With evGW@r2SCAN, we obtain for tetragonal In3GaAs4 (P-4m2) a computed band gap of 0.46 eV. Experiment gives In3GaAs4 (alloy, F-43m) a band gap of 0.57 eV (13 K, photoluminescence).
Calculations on trigonal Ba2CaSe3 (P-3m1) (same cell size and shape as Ba2CaS3) with DFT-LDA yield a computed direct gap E_g,dir of 1.905 eV.
Calculations on monoclinic Sc6SnSi2Te3 (C2/m) with r2SCAN meta-GGA yield a volumetric mass density of 4.760 g/cc, a mean nearest-neighbour distance of 2.798 Å, a cell parameter a of 7.026 Å, a cell length b of 12.16 Å, a c-axis lattice parameter of 7.151 Å and a conventional-cell β of 109.1 degrees.
With HSE06 hybrid DFT, we obtain for La5Lu3O12 (Pm) a computed band gap of 3.73 eV.